Computed values

Task: estimate the SevenNet-0 (machine-learned potential) result for tetragonal Hf1 In1 Zn1 Zr1 in I4/mmm (at 15 GPa).
Answer: volume per atom 17.9 Å3/atom

Q: What does r²SCAN give for Ga2SiS in I-42d?
A: The volume per atom is 21.5 Å3/atom.

Task: estimate the LDA result for MgYCu2 in P63/mmc.
Answer: volume per atom 17.3 Å3/atom

Q: What does HISS give for monoclinic ordered Cd₀.₇₅Hg₀.₂₅S₀.₇₅Te₀.₂₅ in Pc?
A: The volume per atom is 27.3 Å3/atom.

Task: estimate the GAM result for tetragonal ordered Rb₀.₅Li₀.₅GaS₂ in I4̄.
Answer: volume per atom 25.1 Å3/atom

Task: estimate the SOGGA result for RbK3Tl2I6 in C2.
Answer: volume per atom 42.8 Å3/atom

Task: estimate the PET-MAD-S 1.6+D3(BJ) (machine-learned potential) result for orthorhombic C1 Si1 in Cmmm (at 3 GPa).
Answer: volume per atom 13.8 Å3/atom
In experiments on C1 Si1 (R3m) at ambient pressure, the volume is 10.34 Å³/atom (diffraction).

Q: What does SevenNet-0 (machine-learned potential) give for NaRhF6 in R-3 (-2.4% biaxial strain in the (0001) plane) (remark: doubtful: it relaxed to a cell whose proportions differ from the given one's by over 8%)?
A: The volume per atom is 15.5 Å3/atom.